HSE06 predicts that manganese(II) orthosilicate olivine has a shear modulus of a randomly oriented polycrystal of 51.7 GPa, a polycrystalline Young's modulus E of 136 GPa, a polycrystalline Poisson's ratio ν of 0.320, an elastic constant C11 of 164 GPa, an elastic constant C12 of 89.7 GPa and an elastic constant C13 of 82.5 GPa. In experiments on it, the shear modulus is 54.5 GPa (300 K, isotropic average) and the Poisson's ratio is 0.314 (olivine, single crystal, 298 K, Hill average of single-crystal constants, resonance).
revPBE+D3 gives hexagonal beryllium (P6₃/mmc, No. 194) a shear modulus of a randomly oriented polycrystal of 190 GPa, a polycrystalline Young's modulus E of 393 GPa, a polycrystalline Poisson's ratio ν of 0.0328, an elastic constant C11 of 371 GPa, an elastic constant C12 of 32.6 GPa and an elastic constant C13 of -1.3 GPa. In the lab, it shows a shear modulus of 143 GPa (hcp), a Young's modulus of 290 GPa (hcp), a Poisson's ratio of 0.05 (293 K), a C11 of 292 GPa (single crystal), a C12 of 26.7 GPa (hcp, single crystal, 298 K) and a C13 of 14 GPa (single crystal, 298 K, adiabatic).
LDA gives zincblende mercuric selenide (F4̄3m, No. 216) a shear modulus of a randomly oriented polycrystal of 15.0 GPa, a polycrystalline Young's modulus E of 41.4 GPa, a polycrystalline Poisson's ratio ν of 0.381, an elastic constant C11 of 68.1 GPa, an elastic constant C12 of 52.6 GPa and an elastic constant C13 of 52.6 GPa. In experiments on HgSe (F-43m), the shear modulus is 14.8 GPa (isotropic average of measured elastic constants), the Poisson's ratio is 0.361 (isotropic average of measured elastic constants), the C11 is 62.2 GPa (zinc blende, 292 K, ultrasound) and the C12 is 43.1 GPa (at 300 K, by pulse-echo sound-velocity measurements).
AM05 gives monoclinic Ni₃Sn₄ (C2/m, No. 12) a shear modulus of a randomly oriented polycrystal of 55.9 GPa, a polycrystalline Young's modulus E of 144 GPa, a polycrystalline Poisson's ratio ν of 0.291, an elastic constant C11 of 204 GPa, an elastic constant C12 of 75.4 GPa and an elastic constant C13 of 71.6 GPa. In experiments on it, the shear modulus is 45 GPa, the Young's modulus is 133.3 GPa (298 K) and the Poisson's ratio is 0.33 (monoclinic).